YCuSi (P63/mmc) by r2SCAN meta-GGA -> calculated bandgap energy 0.00 eV
Ba3TaAs3Se (R3m) by HSE06 hybrid DFT -> calculated bandgap energy 1.19 eV
Pd4 Rh4 Te1 Zn6 (#99) by r2SCAN meta-GGA -> calculated bandgap energy 0.00 eV
Pt2 Ta1 (#62) by r2SCAN meta-GGA -> calculated bandgap energy 0.00 eV
Nb1 Pr1 Ru2 (#123) by r2SCAN meta-GGA (remark: 4f levels left out) -> calculated bandgap energy 0.00 eV
Rb2NaGaF6 (Fm-3m) by DD-r2SCANH with spin-orbit coupling -> calculated bandgap energy 12.53 eV
Ge1 Mg5 O30 Sn12 (#38) by HSE06 hybrid DFT -> calculated bandgap energy 1.75 eV
Al1 Nb1 Rh2 (#123) by r2SCAN meta-GGA -> calculated bandgap energy 0.00 eV
Cu2 In2 S3 Te1 (#5) by r2SCAN meta-GGA -> calculated bandgap energy 0.33 eV
Na4 S20 W5 (#1) by HSE06 hybrid DFT -> calculated bandgap energy 1.90 eV
W2Te2SeS (P21) by r2SCAN+rVV10 -> calculated bandgap energy 0.00 eV
Ba3As2Se6 (R3c) by HSE06 hybrid DFT -> calculated bandgap energy 2.67 eV
orthorhombic yttrium fluoride (#62) by r2SCAN meta-GGA -> calculated bandgap energy 8.67 eV
cubic Sc2O3 (Ia-3) by HSE06 hybrid DFT -> calculated bandgap energy 5.69 eV [expt.: band gap 6.3 eV]
Al1 As1 Co4 Mn2 (#141) by r2SCAN meta-GGA -> calculated bandgap energy 0.00 eV
Co3 P1 Si2 Ta2 Ti1 (#44) by HSE06 hybrid DFT -> calculated bandgap energy 1.88 eV
Cr2GeSb4O13 (P-1) by r2SCAN+U -> calculated bandgap energy 1.69 eV
Sr3LaZnRuO8 (Amm2) by HSE06 hybrid DFT -> calculated bandgap energy 2.54 eV
Lu15MgTi7SbO40 (P1) by r2SCANh -> calculated bandgap energy 4.51 eV
Y20Hf9N32 (R32) by HSE06 hybrid DFT -> calculated bandgap energy 1.55 eV
As1 Ge31 Mo1 Si16 Sn15 (#1) by HSE06 hybrid DFT -> calculated bandgap energy 0.69 eV
Mg2CdSeS2 (Cmc21) by DD-RSH-CAM with spin-orbit coupling -> calculated bandgap energy 4.25 eV
Ga1 H3 Na1 (#14) by HSE06 hybrid DFT -> calculated bandgap energy 4.00 eV
bixbyite yttrium oxide by HSE06 hybrid DFT -> calculated bandgap energy 5.65 eV [expt.: band gap 5.6 eV (approximate)]